Computed values

rev-vdW-DF2 predicts that rock-salt YbS (Fm-3m) has a lattice parameter along the a axis of 5.528 Å. Measurements on it find a = 5.696 Å (cubic). revPBE+D3 gives LuNi<sub>2</sub>B<sub>2</sub>C (I4/mmm) a lattice parameter along the a axis of 3.428 Å and a lattice constant c of 10.451 Å. In the lab, LuNi2B2C (I4/mmm) shows a = 3.464, c = 10.631 Å (diffraction). SCAN gives xenotime YPO4 (I41/amd) a lattice parameter along the a axis of 6.889 Å and a lattice constant c of 6.016 Å. Experiment gives it a = 6.86 Å (ZrSiO4 type). r²SCANh predicts that trirutile-type NiTa<sub>2</sub>O<sub>6</sub> has a lattice parameter along the a axis of 4.716 Å and a lattice constant c of 9.086 Å. As measured, it has a = 4.7, c = 9.1 Å (trirutile). HSE06+D3 predicts that NaInSe<sub>2</sub> (R-3m) has a lattice parameter along the a axis of 3.925 Å and a lattice constant c of 20.317 Å. When it is measured, a = 3.972, c = 20.89 Å (powder, X-ray diffraction). DFT-HSE06 predicts that Nb<sub>2</sub>C (Pnma) has a lattice parameter along the a axis of 10.884 Å, a length of lattice vector b of 3.085 Å and a lattice constant c of 4.946 Å. DFT-PBEsol gives half-Heusler YNiSb a lattice parameter along the a axis of 6.269 Å. In experiments on YNiSb (F-43m), a = 6.312 Å (diffraction). RPBE gives chalcopyrite AgFeSe<sub>2</sub> (I-42d) a lattice parameter along the a axis of 6.012 Å and a lattice constant c of 11.220 Å. LAK predicts that EuIn2As2 (P63/mmc) has a lattice parameter along the a axis of 4.309 Å and a lattice constant c of 18.294 Å. In the lab, it shows a = 4.207, c = 17.889 Å (single crystal, single-crystal X-ray diffraction). vdW-DF-cx predicts that BiTeI (P3m1) has a lattice parameter along the a axis of 4.336 Å and a lattice constant c of 6.868 Å. Measurements on it find a = 4.31, c = 6.83 Å (CdI2 type (C6)). DFT-HSE06 predicts that ZnSb2O6 (P42/mnm) has a lattice parameter along the a axis of 4.686 Å and a lattice constant c of 9.272 Å. In the lab, it shows a = 4.67, c = 9.24 Å (ordoñezite). optB88-vdW gives wurtzite AlN (P63mc) a lattice parameter along the a axis of 3.123 Å and a lattice constant c of 5.013 Å. In experiments on it, a = 3.11, c = 4.97 Å (wurtzite).